Computed values

SnSe$_7$ [P$\bar{1}$] was studied in r²SCAN+rVV10, where its cell volume per atom equals 27 Å^3/atom. LaCoSi [P4/nmm] was studied in DFT-r2SCAN, where its cell volume per atom equals 20 Å^3/atom. Within r²SCAN+U, Ni$_3$HfO$_5$ [Pmn2$_1$] is found to have a cell volume per atom of 12 Å^3/atom. LiZn$_2$CoMn$_2$O$_8$ [Cmc2$_1$] was studied in r²SCAN+U, where its cell volume per atom equals 10 Å^3/atom. Within DFT-r2SCAN, V3Sn [Pm-3n] is found to have a cell volume per atom of 16 Å^3/atom. Experiment gives it a volume of 15.35 Å³/atom (diffraction). Within DFT-r2SCAN, ZnScO [P3] is found to have a cell volume per atom of 14 Å^3/atom. AlTiS$_3$ [Cm] was studied in r²SCAN+rVV10, where its cell volume per atom equals 18 Å^3/atom. Y$_2$TaS$_5$ [P$\bar{3}$] was studied in r²SCAN+rVV10, where its cell volume per atom equals 23 Å^3/atom. Within DFT-r2SCAN, V$_2$MnCo$_3$Si$_2$ [Pn$\bar{3}$m] is found to have a cell volume per atom of 11 Å^3/atom. Fe$_2$VO$_5$ [Cc] was studied in r²SCAN+U, where its cell volume per atom equals 10 Å^3/atom. Y$_3$B$_2$ [Immm] was studied in DFT-r2SCAN, where its cell volume per atom equals 21 Å^3/atom. Ba$_2$Ru [P$\bar{3}$m1] was studied in optB86b-vdW, where its cell volume per atom equals 37 Å^3/atom. GeTeSe$_4$ [R$\bar{3}$m] was studied in r²SCAN+rVV10, where its cell volume per atom equals 27 Å^3/atom. Within DFT-r2SCAN, TaFe$_2$B$_4$ [Immm] is found to have a cell volume per atom of 9 Å^3/atom. Gd$_3$RuO$_6$ [Ia$\bar{3}$] was studied in DFT-r2SCAN, where its cell volume per atom equals 14 Å^3/atom. Within r²SCAN+rVV10, Si$_3$ON$_3$Cl [P2$_1$/c] (non-spin-polarized) is found to have a cell volume per atom of 15 Å^3/atom.